Simulation summary

Boltzmann equation in r²SCAN+U predicts that Cu3TiTa3O11 (copper titanium tantalum oxide) [R-3c, no. 167] (temperature: 300) has an average lattice thermal conductivity at 300 K (r2SCAN+U) of 1.58 W m⁻¹ K⁻¹, a smallest principal value of the lattice thermal conductivity tensor at 300 K from the Boltzmann transport equation with r²SCAN+U of 1.52 W m⁻¹ K⁻¹, a ratio of κph along the most conductive direction to that along the least conductive (300 K, Boltzmann equation, r²SCAN+U) of 1.11, a mean phonon Γ/ω (r2SCAN+U, 300 K) of 7.0 % and a κC/(κP + κC) at T = 300 K (r2SCAN+U phonon BTE) of 49.06 %.

Boltzmann equation in r²SCAN+U predicts that WMo(BO3)2 [R-3] (temperature: 300) (remark: without scattering by spins) has an average lattice thermal conductivity at 300 K (r2SCAN+U) of 29.7 W m⁻¹ K⁻¹, a smallest principal value of the lattice thermal conductivity tensor at 300 K from the Boltzmann transport equation with r²SCAN+U of 25.37 W m⁻¹ K⁻¹ and a ratio of κph along the most conductive direction to that along the least conductive (300 K, Boltzmann equation, r²SCAN+U) of 1.26.

Boltzmann equation in r²SCAN+U gives BeWO4 [I41/amd] (temperature: 300) an average lattice thermal conductivity at 300 K (r2SCAN+U) of 22.9 W m⁻¹ K⁻¹, a smallest principal value of the lattice thermal conductivity tensor at 300 K from the Boltzmann transport equation with r²SCAN+U of 20.19 W m⁻¹ K⁻¹, a ratio of κph along the most conductive direction to that along the least conductive (300 K, Boltzmann equation, r²SCAN+U) of 1.20, an average frequency-normalised phonon broadening at 300 K from r2SCAN+U Boltzmann transport calculations of 1.20 % and a κC/(κP + κC) at T = 300 K (r2SCAN+U phonon BTE) of 2.00 %.

Boltzmann equation in r²SCAN+U gives LiMgCr(PO4)2 [Cm, no. 8] (temperature: 300) (remark: without scattering by spins) an average lattice thermal conductivity at 300 K (r2SCAN+U) of 9.50 W m⁻¹ K⁻¹, a smallest principal value of the lattice thermal conductivity tensor at 300 K from the Boltzmann transport equation with r²SCAN+U of 6.39 W m⁻¹ K⁻¹ and a ratio of κph along the most conductive direction to that along the least conductive (300 K, Boltzmann equation, r²SCAN+U) of 1.77.

Boltzmann equation in r²SCAN+U gives Mg3Ni2Mn3O8 (magnesium nickel manganese oxide) [R-3m, no. 166] (temperature: 300) (remark: without scattering by spins) an average lattice thermal conductivity at 300 K (r2SCAN+U) of 11.86 W m⁻¹ K⁻¹, a smallest principal value of the lattice thermal conductivity tensor at 300 K from the Boltzmann transport equation with r²SCAN+U of 11.66 W m⁻¹ K⁻¹ and a ratio of κph along the most conductive direction to that along the least conductive (300 K, Boltzmann equation, r²SCAN+U) of 1.03.

Boltzmann equation in r²SCAN+U gives Rh2WO6 (rhodium tungsten oxide) [P-31m, no. 162] (temperature: 300) an average lattice thermal conductivity at 300 K (r2SCAN+U) of 31.3 W m⁻¹ K⁻¹, a smallest principal value of the lattice thermal conductivity tensor at 300 K from the Boltzmann transport equation with r²SCAN+U of 28.02 W m⁻¹ K⁻¹, a ratio of κph along the most conductive direction to that along the least conductive (300 K, Boltzmann equation, r²SCAN+U) of 1.18, an average frequency-normalised phonon broadening at 300 K from r2SCAN+U Boltzmann transport calculations of 0.80 % and a κC/(κP + κC) at T = 300 K (r2SCAN+U phonon BTE) of 1.00 %.

Boltzmann equation in r²SCAN+U predicts that FeVF4 (iron vanadium fluoride) [Cmmm, no. 65] (temperature: 300) (remark: without scattering by spins) has an average lattice thermal conductivity at 300 K (r2SCAN+U) of 10.0 W m⁻¹ K⁻¹, a smallest principal value of the lattice thermal conductivity tensor at 300 K from the Boltzmann transport equation with r²SCAN+U of 7.68 W m⁻¹ K⁻¹ and a ratio of κph along the most conductive direction to that along the least conductive (300 K, Boltzmann equation, r²SCAN+U) of 1.85.

Boltzmann equation in r²SCAN+U gives WBO3 [R-3c, no. 167] (temperature: 300) (remark: without scattering by spins) an average lattice thermal conductivity at 300 K (r2SCAN+U) of 35.3 W m⁻¹ K⁻¹, a smallest principal value of the lattice thermal conductivity tensor at 300 K from the Boltzmann transport equation with r²SCAN+U of 33.61 W m⁻¹ K⁻¹ and a ratio of κph along the most conductive direction to that along the least conductive (300 K, Boltzmann equation, r²SCAN+U) of 1.07.

Boltzmann equation in r²SCAN+U gives KNiO2 [P-1] (temperature: 300) (remark: without scattering by spins) an average lattice thermal conductivity at 300 K (r2SCAN+U) of 4.72 W m⁻¹ K⁻¹, a smallest principal value of the lattice thermal conductivity tensor at 300 K from the Boltzmann transport equation with r²SCAN+U of 1.64 W m⁻¹ K⁻¹ and a ratio of κph along the most conductive direction to that along the least conductive (300 K, Boltzmann equation, r²SCAN+U) of 5.90.

Boltzmann equation in r²SCAN+U gives 3R-copper(I) ferrite (temperature: 300) (remark: without scattering by spins) an average lattice thermal conductivity at 300 K (r2SCAN+U) of 22.6 W m⁻¹ K⁻¹, a smallest principal value of the lattice thermal conductivity tensor at 300 K from the Boltzmann transport equation with r²SCAN+U of 16.97 W m⁻¹ K⁻¹ and a ratio of κph along the most conductive direction to that along the least conductive (300 K, Boltzmann equation, r²SCAN+U) of 2.00. As measured, CuFeO2 (R-3m) has a thermal conductivity of 6 W/(m K) (304 K).

Boltzmann equation in r²SCAN+U predicts that CuCdPt2O6 (copper cadmium platinum oxide) [Cmmm, no. 65] (temperature: 300) (remark: without scattering by spins) has an average lattice thermal conductivity at 300 K (r2SCAN+U) of 33.6 W m⁻¹ K⁻¹, a smallest principal value of the lattice thermal conductivity tensor at 300 K from the Boltzmann transport equation with r²SCAN+U of 21.98 W m⁻¹ K⁻¹ and a ratio of κph along the most conductive direction to that along the least conductive (300 K, Boltzmann equation, r²SCAN+U) of 2.31.

Boltzmann equation in r²SCAN+U gives LiMoO2 (lithium molybdenum oxide) [R-3m, no. 166] (temperature: 300) (remark: without scattering by spins) an average lattice thermal conductivity at 300 K (r2SCAN+U) of 6.80 W m⁻¹ K⁻¹, a smallest principal value of the lattice thermal conductivity tensor at 300 K from the Boltzmann transport equation with r²SCAN+U of 4.34 W m⁻¹ K⁻¹ and a ratio of κph along the most conductive direction to that along the least conductive (300 K, Boltzmann equation, r²SCAN+U) of 1.84.

Boltzmann equation in r²SCAN+U gives calcite-type ferric borate (temperature: 300) (remark: without scattering by spins) an average lattice thermal conductivity at 300 K (r2SCAN+U) of 17.0 W m⁻¹ K⁻¹, a smallest principal value of the lattice thermal conductivity tensor at 300 K from the Boltzmann transport equation with r²SCAN+U of 15.95 W m⁻¹ K⁻¹ and a ratio of κph along the most conductive direction to that along the least conductive (300 K, Boltzmann equation, r²SCAN+U) of 1.10.

Boltzmann equation in r²SCAN+U gives Cu2HfTa2WO11 [C2/c, no. 15] (temperature: 300) an average lattice thermal conductivity at 300 K (r2SCAN+U) of 2.56 W m⁻¹ K⁻¹, a smallest principal value of the lattice thermal conductivity tensor at 300 K from the Boltzmann transport equation with r²SCAN+U of 2.16 W m⁻¹ K⁻¹, a ratio of κph along the most conductive direction to that along the least conductive (300 K, Boltzmann equation, r²SCAN+U) of 1.48, a mean phonon Γ/ω (r2SCAN+U, 300 K) of 2.6 % and a κC/(κP + κC) at T = 300 K (r2SCAN+U phonon BTE) of 21.30 %.

Boltzmann equation in r²SCAN+U predicts that CaNi3O7 (calcium nickel oxide) [R-3, no. 148] (temperature: 300) has an average lattice thermal conductivity at 300 K (r2SCAN+U) of 18.2 W m⁻¹ K⁻¹, a smallest principal value of the lattice thermal conductivity tensor at 300 K from the Boltzmann transport equation with r²SCAN+U of 6.01 W m⁻¹ K⁻¹, a ratio of κph along the most conductive direction to that along the least conductive (300 K, Boltzmann equation, r²SCAN+U) of 4.03, an average frequency-normalised phonon broadening at 300 K from r2SCAN+U Boltzmann transport calculations of 0.49 % and a κC/(κP + κC) at T = 300 K (r2SCAN+U phonon BTE) of 2.02 %.

Boltzmann equation in r²SCAN+U gives copper(II) oxide [P4_2/mmc, no. 131] (temperature: 300) (remark: without scattering by spins) an average lattice thermal conductivity at 300 K (r2SCAN+U) of 56.6 W m⁻¹ K⁻¹, a smallest principal value of the lattice thermal conductivity tensor at 300 K from the Boltzmann transport equation with r²SCAN+U of 32.59 W m⁻¹ K⁻¹ and a ratio of κph along the most conductive direction to that along the least conductive (300 K, Boltzmann equation, r²SCAN+U) of 2.11. Measurements on CuO (C2/c) find a thermal conductivity of 13.5 W/(m K) (298 K).